- galena (PbS) (Fm-3m): AM05 (remark: without LO-TO splitting) highest optical phonon frequency at Γ 59 cm-1; vs experiment: highest zone-centre phonon 65.04 cm⁻¹ (300 K, zone-centre TO phonon)
- Ge1 Mg2 Se4 (Pnma, No. 62), on the r2SCAN structure: r²SCANh calculated bandgap 2.45 eV; vs experiment: band gap 2.02 eV (orthorhombic, single crystal)
- chlorargyrite (AgCl): HSEsol formation energy from the elements -0.58 eV/atom; vs experiment: formation enthalpy -127 kJ/mol, or -0.6581 eV/atom (298.15 K)
- chalcopyrite ZnSiP2: r²SCANh ε(0) 10.7; vs experiment: static permittivity 11.2